Computed values

* ordered W₀.₂Mo₀.₈Se₂ [Cm, #8], isolated sheet, 2 layers: HSEsol calculated electronic band gap 1.7 eV [observed: bulk W0.2Mo0.8Se2 (alloy, P63/mmc): smallest direct gap 1.55 eV (single crystal, 300 K, A exciton transition energy, exciton binding not added, piezoreflectance)]
* lanthanum scandium rhodium germanide (La₂ScRh₄Ge₃) [C222, #21], Ge-site As (5-fold site), 1 in 9: r2SCAN+SOC electronic density of states near the Fermi level (within about 0.4 eV) 0.578 states/eV per atom
* cesium copper selenide (CsCu₄Se₃) [P4/mmm, #123], neutral Cu-site vacancy, 32-atom cell, from the pure elements: r2SCAN defect formation enthalpy ΔHf 0.2 eV
* TiAl₂ intermetallic [Cmmm, #65], Ti-site Ag, 12.5% Ag: PBEsol electronic density of states near the Fermi level (within about 0.4 eV) 0.479 states/eV per atom
* TaV₂Ga intermetallic [P4/mmm, #123]: r2SCAN enthalpy of formation -0.2 eV per atom
* Y₃Pd₂Cd₄ intermetallic [C2/m, #12]: PBEsol enthalpy of formation -0.5 eV per atom
* tantalum aluminum germanide (Ta₄AlGe) [I422, #97], (100) surface plane, 6.2 Å film: HSE06 (remark: doubtful: it includes the strain energy of another functional's geometry) surface formation energy 3.1 J/m2
* TiV2N [P4/nmm], Hf substituting for Ti, 1 in 8: r2SCAN unit-cell edge length a 3.044 Å, c lattice constant 10.17 Å, mean distance between the dopant and its 5 nearest neighbours 2.189 Å, volume change per atom 1.334 %
* tantalum germanide (Ta₂Ge) [Pnma, #62], (100) surface plane, 10.2 Å film: r2SCAN+SOC electronic density of states near the Fermi level (within about 0.2 eV) 0.533 states/eV per atom
* IrNiGe₂Si₂ [R3̄m, #166], Ge-site Al, 1 in 8: LDA (remark: doubtful: it includes the strain energy of another functional's geometry) ΔE_sub -0.8 eV
* SbSeCl [P21/m], neutral Se vacancy, 24-atom cell, from the pure elements: rev-vdW-DF2 (remark: doubtful: it includes the strain energy of another functional's geometry) defect formation enthalpy ΔHf 1.2 eV
* indium gallium aluminum antimonide (In₂Ga₃Al₃Sb₈) [P1, #1], Sb-site Te (site 6 of 8), 1 in 16: PBEsol calculated ε(lowest unoccupied) − ε(highest occupied) 0.000 eV
* ZrPd₁₄Au intermetallic [P4/mmm, #123], neutral Pd-site vacancy (site 1 of 5), 32-atom cell: r2SCAN electronic density of states near the Fermi level (within about 0.4 eV) 1.091 states/eV per atom
* HfRh6Al5 [Cmmm], (010) surface, 6.3 Å film: HSE06 calculated electronic band gap 0.0 eV
* thallium zirconium sulfide (Tl₂ZrS₃) [P2₁/m, #11], neutral Zr-site vacancy, 24-atom cell, from the pure elements: r2SCAN+rVV10 defect formation enthalpy ΔHf 8.1 eV
* gold silver indium antimonide (Au₂AgInSb) [P3m1, #156], neutral Ag-on-Sb antisite, 30-atom cell, from the pure elements: PBEsol defect formation enthalpy ΔHf 0.3 eV
* copper aluminate [I4₁/amd, #141], Al-site Be, 1 in 8: HSE06 electronic density of states near the Fermi level (within about 0.4 eV) 0.108 states/eV per atom, degree of spin polarisation around EF -86.48 %, total spin moment per cell 5 μ_B, largest atomic spin magnetic moment 0.896 μ_B
* molybdenum nitride (Mo₃N₂) [R3̄c, #167], (101̄1) surface plane, 4.2 Å film: r2SCAN surface formation energy 2.1 J/m2
* CdZnSSe [P4̄m2, #115], Zn-site Cu (next to 4 S), 1 in 8: HSE12s (remark: doubtful) calculated max. energy gap near EF 1.298 eV [observed: Cd0.5Zn0.5S0.5Se0.5 (wurtzite, P63mc): band gap 2.45 eV (film, 300 K, optical transmission)]
* TiSn₄S₅Se₅, neutral Se-site vacancy (site 4 of 5) in a sheet, 30-atom cell: HSE06 EA 5.3 eV
* Cd3Zn3Se2Te4 [P3m1], Hg substituting for Cd (site 1 of 3), 1 in 12: r2SCANh calculated max. energy gap near EF 1.151 eV, calculated ε(lowest unoccupied) − ε(highest occupied) 1.151 eV
* yttrium gold aluminum silicide (YAu₂Al₄Si) [P4/nmm, #129], neutral Si-on-Au antisite (5-fold site), 32-atom cell, from the pure elements: optB86b-vdW (remark: doubtful: it includes the strain energy of another functional's geometry) defect formation enthalpy ΔHf 2.2 eV
* La₃Pt₂Cu₄ intermetallic [C2/m, #12]: BEEF-vdW electronic density of states near the Fermi level (within about 0.2 eV) 0.681 states/eV per atom
* hexagonal lanthanum oxide, (101̄1) surface plane, 11.8 Å film: SevenNet-0 (machine-learned potential) surface formation energy 0.9 J/m2